DFT results

crystal, symmetry, case, experiment, theory, remark, ΔHf [eV atom⁻¹]
MoTlOCl₄, C2, -, -, rVV10, -, -1.38
RuPt₅, P4/mmm, -, -, r2SCAN+D3(BJ), -, -0.01
Au4C6Se5S, P1, -, -, PET-OMAD-S (machine-learned potential), -, 0.22
BaSrPt₂Al₁₂, I4/mmm, -, -, PET-MAD-S 1.6 (machine-learned potential), -, -0.53
CaPd₂Au₄, I4/mmm, -, -, DFT (PBEsol), -, -0.41
HgZnSeTe, P3m1, -, -, DFT (r2SCAN), -, -0.40
CaLa3Pt2, Pmc21, -, -, DFT (PBEsol), -, -0.75
TiPd₃, I4/mmm, -, TiPd3 (P63/mmc): formation enthalpy = -260 kJ/mol, DFT (LDA), doubtful: it includes the strain energy of another functional's geometry, -0.64
RuOsPO5, C2/c, -, -, hybrid DFT (HSE06), doubtful: it includes the strain energy of another functional's geometry, -1.29
CaAu₂Al, R3̄m, -, -, DFT (r2SCAN), -, -0.68
Y₅SiSe₅, C2/m, -, -, DFT (PBEsol), -, -1.76
Sr2AgPdNi2Au6, C2, -, -, MACE-MPA-0 (machine-learned potential), -, -0.35
V₃WRu₂, Cmmm, -, -, optPBE-vdW, doubtful: it includes the strain energy of another functional's geometry, -0.23
Ta₂RuCoSi₂, R3̄m, -, -, r2SCAN+rVV10, -, -0.13
Sn₂GeSe₃, P3m1, -, -, PET-OMAD-S (machine-learned potential), -, -0.37
La₆IrSn₂, P6̄2m, -, -, OFR2, doubtful: it includes the strain energy of another functional's geometry, -0.67
Ni₂AlSiGe₂, P1, -, -, DFT (LDA), doubtful: it includes the strain energy of another functional's geometry, -0.39
AlB₃PSbAs₂, Cm, -, -, PET-MAD-S 1.6 (machine-learned potential), -, 0.07
Ba₂Pt₂Al₃, C2/m, -, -, hybrid DFT (HSE06), -, -0.85
MgGa2Te4, R-3m, "sheet, 1 layer", -, PET-OMAD-S (machine-learned potential), doubtful: it includes the strain energy of another functional's geometry, -0.41
TaNb2VN4, P3m1, -, -, DFT (PBEsol), -, -1.30
HgB₂C₈N₈, P3̄m1, "free-standing 2D crystal, 1 layer thick", -, rVV10, -, 0.32
Ag₂SnTe₃, Fdd2, -, -, PBEsol+D3(BJ), doubtful: it includes the strain energy of another functional's geometry, 0.10
Sr₄SiGe₃F₄, Pm, -, -, AM05, doubtful: it includes the strain energy of another functional's geometry, -2.13